MACE-MPA-0 (machine-learned potential) run on zincblende MnTe finished: volume = 33.1 Å³ per atom [experimental value: MnTe (P63/mmc): volume = 25.70 Å³/atom (300 K, diffraction)]
r2SCAN+D4 run on B4CO4 in I-4 finished: volume = 6.6 Å³ per atom
PET-MAD-S 1.6 (machine-learned potential) run on Cs3KS2 in P-4m2 finished: volume = 42.8 Å³ per atom
PET-OMat-S (machine-learned potential) run on NaLa2TlS4 in P2/m finished: volume = 28.1 Å³ per atom
r2SCAN meta-GGA run on CaRuCuSi2 in I-4m2 finished: volume = 16.3 Å³ per atom
PET-OMat-S (machine-learned potential) run on Hg6Cd2Se3STe4 in Pm finished: volume = 33.1 Å³ per atom
MACE-MPA-0 (machine-learned potential) run on V3IrRh in Cmmm finished: volume = 13.6 Å³ per atom
DFT (PBEsol) run on MnFe3 in I4/mmm (remark: doubtful) finished: volume = 10.3 Å³ per atom